Computed values

Nb₂CN [P3m1] (+3% biaxial strain in the (0001) plane) was studied in PBEsol, where its D(E) averaged from about 0.2 eV below to about 0.2 eV above E_F equals 0.579 states/eV per atom, its mean carrier speed at the Fermi energy equals 4.465 10⁵ m/s and its average in-plane stress (tensile positive) equals 1.255 GPa.
Within SevenNet-0 (machine-learned potential), ScAlN₂ [I4₁/amd] (+1.6% biaxial strain in the (001) plane) is found to have a strain energy of 6.207 meV atom⁻¹ and an average in-plane stress (tensile positive) of 5.944 GPa.
Janus PtSSe [P3m1] (+2.4% biaxial strain in the (0001) plane) was studied in PBE+D3(BJ), where its strain component in the direction normal to (0001) equals -3.130 %.
A nanosheet of ZrSn₃S₈ (+0.75% uniaxial strain in its plane, at right angles to a shortest lattice vector) was studied in PBE, where its hole effective mass (harmonic mean over directions) equals 0.378 m_0, its strain energy equals 0.282 meV atom⁻¹ and its uniaxial membrane stress (negative in compression) equals 0.431 N/m.
Within GLLB-SC, SiO₂ [P6₄22] (-1.6% biaxial strain in the (0001) plane) is found to have a calculated min. direct gap of 9.790 eV. When unstrained SiO2 (P42/mnm) is measured, the optical gap is 8.75 eV (single crystal, 290 K, optical absorption threshold).
Within PBE, Ge4SSeTe2 [Pm] (+1.12% shear strain between [100] and [010]) (remark: doubtful: the gap is so narrow that the bands may be inverted) is found to have a hole effective mass (harmonic mean over directions) of 0.194 m_0.
TaSiC₂ [P6₃mc] (at 3 GPa) was studied in PBEsol, where its DOS at E_F equals 0.363 states/eV per atom.
TiNbN₂ [P4/mmm] was studied in PBEsol (remark: doubtful), where its mean carrier speed at the Fermi energy equals 7.675 10⁵ m/s.
Within MACE-MPA-0+D3(BJ) (machine-learned potential), CuPt-type InGaP₂ is found to have an average volume per atom of 23.1 Å3/atom.
Within MACE-MPA-0 (machine-learned potential), Sr₂ZrTiO₆ [P4/mmm] is found to have a polycrystalline shear modulus in the Voigt-Reuss-Hill approximation of 94.11 GPa, a Young's modulus E in the Hill approximation of 236.2 GPa, a second-order elastic constant C11 of 286.8 GPa, a second-order elastic constant C12 of 111.9 GPa, a second-order elastic constant C13 of 85.90 GPa and a second-order elastic constant C33 of 304.4 GPa.
Within revPBE, Fe₃CoB₄ [Imm2] (+1% uniaxial strain along [100]) is found to have a net spin moment of 0.56 μB per atom.
Within HSE03, GeBiSb₃S₇ [P3m1] is found to have a calculated min. direct gap of 0.776 eV.